{"formula": "tetragonal Ba2LaAu", "sg": "P4/mmm", "xc": "DFT-HSE06", "formation energy per atom [eV/atom]": -0.21}
{"formula": "rhombohedral Ta2W4Mo", "sg": "R-3m", "xc": "DFT-HSE06", "compression modulus [GPa]": 288}
{"formula": "orthorhombic La2AlTe", "sg": "Cmcm", "case": "at the lattice parameters of La2InTe", "xc": "DFT-r2SCAN", "average nearest-neighbor distance [Å]": 3.159, "mean bond length between the Al site and its 9 nearest neighbours [Å]": 3.274}
{"formula": "orthorhombic TaVPt2", "sg": "Fmmm", "xc": "DFT-r2SCAN", "theoretical E_gap [eV]": 0.00}
{"formula": "tetragonal LaNbO4", "sg": "I41/a", "case": "biaxially strained by +1.6% in the (001) plane", "xc": "DFT-PBEsol", "energy relative to the unstrained structure [meV atom⁻¹]": 5.329, "average in-plane stress (tensile positive) [GPa]": 3.756}
{"formula": "trigonal SnGe3", "sg": "P3m1", "case": "-2% strain applied along the [11-20] axis", "xc": "GFN1-xTB (tight binding)", "energy relative to the unstrained structure [meV atom⁻¹]": 2.353, "stress along the uniaxial loading direction (positive for tension) [GPa]": -1.422}
{"formula": "MgSc3Pt2", "sg": "P4/mmm", "xc": "PET-MAD-S 1.6 (machine-learned potential)", "remark": "without LO-TO splitting", "highest optical phonon frequency at Γ [cm-1]": 286}
{"formula": "hexagonal BaF2", "sg": "P-62m", "measured": "BaF2 (Fm-3m): thermal conductivity = 11.7 W/(m K), thermal conductivity = 11 W/(m K) (single crystal, 300 K); BaF2 (cubic, Fm-3m): thermal conductivity = 11.7 W/(m K) (286 K)", "xc": "DFT-r2SCAN", "lowest zone-center optical phonon frequency (negative if imaginary) [cm-1]": 47.18, "orientation-averaged phonon thermal conductivity at 300 K [W m-1 K-1]": 1.565, "lattice thermal conductivity perpendicular to the c axis at 300 K [W m-1 K-1]": 1.493, "c-axis component of the lattice thermal conductivity tensor at 300 K [W m-1 K-1]": 1.708, "κ_l,avg (300 K, no isotope scattering) [W m-1 K-1]": 1.566}
{"formula": "tetragonal CaCo2Ge2", "sg": "I4/mmm", "xc": "PBEsol+SOC", "DOS near E_F (about ±0.2 eV) [states/eV per atom]": 0.452}
{"formula": "orthorhombic In2Ga2N3As", "sg": "Pmm2", "case": "biaxially strained by +3.6% in the (010) plane", "xc": "DFT-r2SCAN", "DOS near E_F (about ±0.2 eV) [states/eV per atom]": 0.123, "energy relative to the unstrained structure [meV atom⁻¹]": 28.16, "average in-plane stress (tensile positive) [GPa]": 7.322}
{"formula": "Ti2TaV3C4", "sg": "C2", "xc": "PET-OMat-S (machine-learned potential)", "polycrystalline transverse sound velocity [km/s]": 4.171, "θ_D from the mean sound velocity [K]": 608.7}
{"formula": "cubic SrCaSi", "sg": "F-43m", "measured": "SrCaSi (Pnma): volume = 30.63 Å³/atom (diffraction)", "xc": "DFT-PBEsol", "volume per atom [A^3/atom]": 32.7}
{"formula": "CoMn7", "sg": "Fm-3m", "case": "on the lattice of CoNi7", "xc": "BLYP", "net spin moment [μB per atom]": 0.00}
{"formula": "tetragonal In2MnSnS4", "sg": "I-42m", "xc": "PBEsol+U", "net spin moment [μB per atom]": 0.00}
{"formula": "orthorhombic Ca2Rh2Zn", "sg": "Immm", "xc": "DFT-PBEsol", "compression modulus [GPa]": 83}
{"formula": "rhombohedral SrAg2Au", "sg": "R3m", "xc": "DFT-PBEsol", "intrinsic resistivity at 300 K [μΩ cm]": 12.4}
{"formula": "tetragonal Ca4AsS2Cl", "sg": "I4/mmm", "xc": "r2SCAN+D3(BJ)", "remark": "doubtful", "electron effective mass [m0]": 0.42}
{"formula": "CaMg2N2", "sg": "P-3m1", "case": "-0.75% uniaxial strain along [0001]", "xc": "HSE06+BSE", "589 nm refractive index with excitonic contributions included": 2.539}
{"formula": "monoclinic Mg3O2Se", "sg": "Cc", "xc": "DFT-PBEsol", "electron effective mass [m0]": 0.22}
{"formula": "PdP2O6", "sg": "Pmna", "case": "+1.5% uniaxial strain along [100]", "xc": "MACE-MPA-0 (machine-learned potential)", "lowest zone-center optical phonon frequency (negative if imaginary) [cm-1]": 52.75}
{"formula": "orthorhombic Zn3Cd2In2S8", "sg": "F222", "xc": "PET-OMAD-S (machine-learned potential)", "formation energy per atom [eV/atom]": -0.67}
{"formula": "tetragonal Fr2PIBr4", "sg": "I4mm", "xc": "DFT-PBEsol", "ε_s": 8.7}
{"formula": "ZrIrCuIn", "sg": "F-43m", "xc": "TM", "DOS near E_F (about ±0.2 eV) [states/eV per atom]": 0.712, "⟨v_F⟩ [10⁵ m/s]": 3.683}
{"formula": "rhombohedral CoIr3Sb4S4", "sg": "R3", "xc": "MS-PBEl", "volume per atom [A^3/atom]": 18.0}
{"formula": "rhombohedral Li3AgCl4", "sg": "R3m", "case": "+2% (0001) biaxial strain, out-of-plane dimension fixed", "xc": "DD-PBE0", "theoretical E_gap [eV]": 6.09}
{"formula": "rhombohedral Mo2Ti3Mn", "sg": "R-3m", "xc": "DFT-HSE06", "compression modulus [GPa]": 176}
{"formula": "Ir2CuZn", "sg": "C2/m", "xc": "DFT-PBEsol", "compression modulus [GPa]": 254}
{"formula": "hexagonal SeO3", "sg": "P6322", "measured": "SeO3 (P-421c): volume = 15.32 Å³/atom (diffraction)", "xc": "DFT-r2SCAN", "volume per atom [A^3/atom]": 9.2}
{"formula": "monoclinic KNaNb2O6", "sg": "Pm", "xc": "DFT (LDA)", "theoretical direct band gap [eV]": 2.329}
{"formula": "Mn2PtGe", "sg": "P4/mmm", "case": "-3.6% uniaxial strain along [100], other dimensions held", "xc": "PBEsol+DMFT", "max. long-lived d moment (PM state) [μ_B]": 3.393, "maximum short-time (τ = 0) d-shell moment [μ_B]": 3.582}
{"formula": "monoclinic LaCN2I", "sg": "P21/m", "xc": "DFT-r2SCAN", "ω_max(Γ) of the simulation cell [cm-1]": 2017}
{"formula": "tetragonal Ir2ZnGa", "sg": "I4/mmm", "xc": "DFT-HSE06", "volume per atom [A^3/atom]": 13.6}